DFT-LDA predicts that the (11-20) facet of indium aluminum nitride In2AlN3 (P-3m1) (4.7 Å slab) (remark: doubtful: it includes the strain energy of another functional's geometry) has a surface energy γ of 2.1 J/m2.
r²SCAN+rVV10 predicts that a neutral copper antisite on the tin site (CuSn) in intermetallic Pd2CuSn (P4/mmm) (32-atom host supercell) (remark: doubtful: the average over energy may be far from the value at the Fermi level itself, and can even change the other way) has an electronic density of states near the Fermi level (within about 0.4 eV) of 0.320 states/eV per atom.
DFT (PBEsol) predicts that the (110) facet of intermetallic Ca3Co4Ga2 (C2/m) (7.6 Å slab) has a surface energy γ of 1.4 J/m2.
HSE06 hybrid DFT gives the cobalt aluminum germanide Co7Al11Ge (P1) (intermediate pair configuration) (remark: doubtful: it includes the strain energy of another functional's geometry) a pairwise interaction energy ΔE_int (positive = repulsive) of 0.332 eV.
SCAN gives BC2V6 (R-3) (remark: doubtful: it includes the strain energy of another functional's geometry) a formation enthalpy of -0.5 eV/atom.
As measured, Ba2BiTaO6 (R-3) has a band gap of 3.2 eV (film, 40 nm, optical absorption). HSE06 hybrid DFT predicts that Sr substituting for Ta in Ba2BiTaO6 (R-3) (1 in 4) has a calculated largest eigenvalue gap in the neighborhood of the Fermi level of 1.361 eV, a calculated HOMO-LUMO gap of 0.617 eV, a total magnetic moment per cell of 3 Bohr magnetons and a maximum local spin moment of 0.311 Bohr magnetons.
HSE06 hybrid DFT predicts that a calcium atom occupying a potassium lattice site (CaK) in potassium lanthanum tantalum oxide KLaTa2O6 (Fm-3m) (substitution level 1/4) has an electronic density of states near the Fermi level (within about 0.4 eV) of 0.243 states/eV per atom.
r2SCAN meta-GGA predicts that an arsenic atom occupying a sulfur lattice site (AsS) (site 1 of 2) in CdS (cadmium(II) sulfide) (Pmmn) (substitution level 1/12) has a cell length a of 4.178 angstrom, a unit-cell edge length b of 12.96 angstrom, a unit-cell parameter c of 6.221 angstrom, an average distance from the dopant site to its 4 nearest neighbors of 2.583 angstrom and a relative change in volume per atom of 1.264 %.